Compound, Space group, Case, Method, Result, observed
Mo2PtAg, Pmm2, -2.4% uniaxial strain along [010], LDA, unit-cell parameter a 2.711 Å; unit cell dimension b 4.378 Å; length of lattice vector c 5.001 Å; density ρ 13.85 g/cc; mean nearest-neighbor separation 2.675 Å; distance from silver to the closest atom in its first coordination shell 2.687 Å, -
barium vanadium nickel oxide (Ba₅V₃Ni₂O₁₅), P3̄m1, -, PBE+U, unit-cell parameter a 5.754 Å; length of lattice vector c 11.93 Å, -
Ba2LiScO4, P4/mmm, +0.5% biaxial strain in the (001) plane, PBEsol, unit-cell parameter a 4.129 Å; length of lattice vector c 7.983 Å; density ρ 4.764 g/cc; mean nearest-neighbor separation 2.125 Å; distance from oxygen to the closest atom in its first coordination shell 1.771 Å; largest O–ligand distance in the first coordination shell 2.065 Å, -
Si₂GeC, Cm, +1% [010] uniaxial strain, PBEsol, unit-cell parameter a 12.55 Å; unit cell dimension b 3.485 Å; length of lattice vector c 6.096 Å; density ρ 3.870 g/cc; mean nearest-neighbor separation 2.039 Å; distance from carbon to the closest atom in its first coordination shell 1.898 Å, -
Ni₃PtGeSi₃, Pm, -1.2% [010] uniaxial strain, PBEsol, unit-cell parameter a 5.278 Å; unit cell dimension b 3.404 Å; length of lattice vector c 5.757 Å; density ρ 8.478 g/cc; mean nearest-neighbor separation 2.318 Å; distance from platinum to the closest atom in its first coordination shell 2.365 Å, -
Ir-Co compound IrCo₃, P6̄m2, -, PBE, unit-cell parameter a 2.616 Å; length of lattice vector c 8.174 Å; density ρ 12.64 g/cc; mean nearest-neighbor separation 2.505 Å, -
Zr₃Se₄Te₂, C2/m, 1.5 GPa, PBE, "unit-cell parameter a 6.594 Å; unit cell dimension b 11.42 Å; length of lattice vector c 6.443 Å; density ρ 5.783 g/cc; mean nearest-neighbor separation 2.728 Å; ⟨d_NN⟩ (Zr site, 6-fold coordination) 2.760 Å", -
GeSi₂N₄, R3m, -, PBEsol, unit-cell parameter a 5.580 Å; length of lattice vector c 13.74 Å; density ρ 4.969 g/cc; mean nearest-neighbor separation 1.846 Å, -
HfZrGeN, R3m, -3% [0001] uniaxial strain, PBEsol, unit-cell parameter a 3.281 Å; length of lattice vector c 19.57 Å; density ρ 9.731 g/cc; mean nearest-neighbor separation 2.370 Å; distance from nitrogen to the closest atom in its first coordination shell 2.208 Å; largest N–ligand distance in the first coordination shell 2.274 Å, -
Fe₃BP, Cmcm, -, PBE, unit-cell parameter a 3.337 Å; unit cell dimension b 8.743 Å; length of lattice vector c 6.891 Å, -
sodium lead tin oxide (Na₂PbSnO₄), P6̄m2, -, PBE, unit-cell parameter a 4.021 Å; length of lattice vector c 9.467 Å; density ρ 5.460 g/cc; mean nearest-neighbor separation 2.189 Å, -
Zr-Ni-Al compound ZrNiAl, P6̄2m, -, PBE, unit-cell parameter a 6.874 Å; length of lattice vector c 3.537 Å; density ρ 6.089 g/cc; mean nearest-neighbor separation 2.587 Å, a = 6.915 Å (X-ray diffraction)
Mo₂Se₃Te, P3m1, ordered P3m1 structure with 24% unlike-atom pairs, r²SCAN+D3(BJ), unit-cell parameter a 3.358 Å; length of lattice vector c 13.27 Å; density ρ 7.129 g/cc; mean nearest-neighbor separation 2.562 Å, -
La-4310, I4/mmm, -1.6% isotropic strain within the (001) plane, PBEsol, unit-cell parameter a 3.734 Å; length of lattice vector c 27.90 Å; density ρ 7.613 g/cc; mean nearest-neighbor separation 2.060 Å; distance from lanthanum to the closest atom in its first coordination shell 2.401 Å; largest La–ligand distance in the first coordination shell 2.737 Å, "unstrained La4Ni3O10 (Fmmm): density 7.16 g/cm³ (powder, 298 K, from literature cell parameters, X-ray density); unstrained La4Ni3O10 (I4/mmm): a = 3.843, c = 27.942 Å (single crystal, 301.15 K, single-crystal X-ray diffraction)"
tantalum niobium silicide (Ta₂NbSi₆), C222, +2.4% isotropic strain within the (001) plane, PBE, unit-cell parameter a 4.922 Å; unit cell dimension b 8.529 Å; length of lattice vector c 6.549 Å; density ρ 7.529 g/cc; mean nearest-neighbor separation 2.585 Å; distance from niobium to the closest atom in its first coordination shell 2.621 Å, -
zincblende gallium(III) arsenide, F4̄3m, -, PBE, unit-cell parameter a 5.748 Å; density ρ 5.059 g/cc; mean nearest-neighbor separation 2.489 Å, "a = 5.65 Å (300 K), density 5.32 g/cm³ (cubic, 298 K)"
barium manganese germanide (Ba₃Mn₄Ge₁₆), I4/mmm, -, PBE, unit-cell parameter a 6.699 Å; length of lattice vector c 21.63 Å, -
gold indium oxide (AuInO₂), R3̄m, -2% [112̄0] uniaxial strain, r2SCAN, unit-cell parameter a 3.324 Å; length of lattice vector c 18.66 Å; density ρ 9.721 g/cc; mean nearest-neighbor separation 2.083 Å; distance from indium to the closest atom in its first coordination shell 2.173 Å; largest In–ligand distance in the first coordination shell 2.193 Å, -
Co₂PBr, P6̄m2, -1% isotropic strain within the (0001) plane, PBE, unit-cell parameter a 3.227 Å; length of lattice vector c 6.341 Å; density ρ 6.642 g/cc; mean nearest-neighbor separation 2.344 Å; distance from bromine to the closest atom in its first coordination shell 2.701 Å; largest Br–ligand distance in the first coordination shell 2.701 Å, -
scandium titanium nitride (Sc₅TiN₆), P3̄m1, -, PBEsol, unit-cell parameter a 3.118 Å; length of lattice vector c 15.33 Å; density ρ 4.586 g/cc; mean nearest-neighbor separation 2.191 Å, -
titanium tantalum aluminum carbide (Ti₃Ta₃Al₂C₄), P3m1, -, PBE, unit-cell parameter a 3.097 Å; length of lattice vector c 18.78 Å; density ρ 8.390 g/cc; mean nearest-neighbor separation 2.268 Å; distance from carbon to the closest atom in its first coordination shell 2.086 Å; largest C–ligand distance in the first coordination shell 2.217 Å, -
lead cadmium selenide (Pb₃CdSe₄), C2/m, +3% isotropic strain within the (100) plane, r2SCAN, unit-cell parameter a 13.77 Å; unit cell dimension b 4.410 Å; length of lattice vector c 7.671 Å; density ρ 7.628 g/cc; mean nearest-neighbor separation 2.947 Å; distance from selenium to the closest atom in its first coordination shell 2.885 Å, -
PbSiAs₂, R3m, -, PBE+D3(BJ), unit-cell parameter a 3.878 Å; length of lattice vector c 26.04 Å; density ρ 5.657 g/cc; mean nearest-neighbor separation 2.459 Å; distance from arsenic to the closest atom in its first coordination shell 2.317 Å; largest As–ligand distance in the first coordination shell 2.466 Å, -
Ge₂Si, P3m1, +1.5% isotropic strain within the (0001) plane, PBEsol, unit-cell parameter a 4.019 Å; length of lattice vector c 9.636 Å; density ρ 4.271 g/cc; mean nearest-neighbor separation 2.423 Å; distance from silicon to the closest atom in its first coordination shell 2.405 Å; largest Si–ligand distance in the first coordination shell 2.444 Å, -
Al₃PAs₂, Cmc2₁, -, r2SCAN, unit-cell parameter a 11.87 Å; unit cell dimension b 6.855 Å; length of lattice vector c 6.508 Å; density ρ 3.282 g/cc; mean nearest-neighbor separation 2.401 Å, -
hafnium zirconium titanium silicide (HfZrTi₂Si₄), Pm, +1.5% [001] uniaxial strain, PBE, unit-cell parameter a 5.150 Å; unit cell dimension b 3.696 Å; length of lattice vector c 6.882 Å; density ρ 6.058 g/cc; mean nearest-neighbor separation 2.542 Å; distance from hafnium to the closest atom in its first coordination shell 2.664 Å, -
hafnium cobalt tin silicide (Hf₁₈Co₅Sn₃Si), Pm, -, PBE, unit-cell parameter a 7.827 Å; unit cell dimension b 3.364 Å; length of lattice vector c 20.51 Å; conventional unit cell angle β 100.6 degrees, -
LiPSe₂, Cc, -, PBE, unit-cell parameter a 12.33 Å; unit cell dimension b 5.580 Å; length of lattice vector c 5.533 Å; density ρ 3.691 g/cc; mean nearest-neighbor separation 2.399 Å; conventional unit cell angle β 112.2 degrees, -
HfTiSe2Te2, P3m1, -1% biaxial strain in the (0001) plane, r²SCAN+D3(BJ), unit-cell parameter a 3.721 Å; length of lattice vector c 12.93 Å; density ρ 6.850 g/cc; mean nearest-neighbor separation 2.669 Å; distance from selenium to the closest atom in its first coordination shell 2.547 Å; largest Se–ligand distance in the first coordination shell 2.633 Å, -
FeCoGeSi, P21, +1% biaxial strain in the (001) plane, PBE, unit-cell parameter a 4.590 Å; unit cell dimension b 4.590 Å; length of lattice vector c 4.536 Å; density ρ 7.489 g/cc; mean nearest-neighbor separation 2.333 Å; distance from silicon to the closest atom in its first coordination shell 2.312 Å, -
GeSiCSn, R3m, -, PBEsol, unit-cell parameter a 3.314 Å; length of lattice vector c 44.85 Å; density ρ 5.404 g/cc; mean nearest-neighbor separation 2.208 Å, -
Ni₂GeSi, P2₁/m, -, PBEsol, unit-cell parameter a 5.181 Å; unit cell dimension b 3.412 Å; length of lattice vector c 5.642 Å; density ρ 7.264 g/cc; mean nearest-neighbor separation 2.290 Å; conventional unit cell angle β 90.08 degrees, -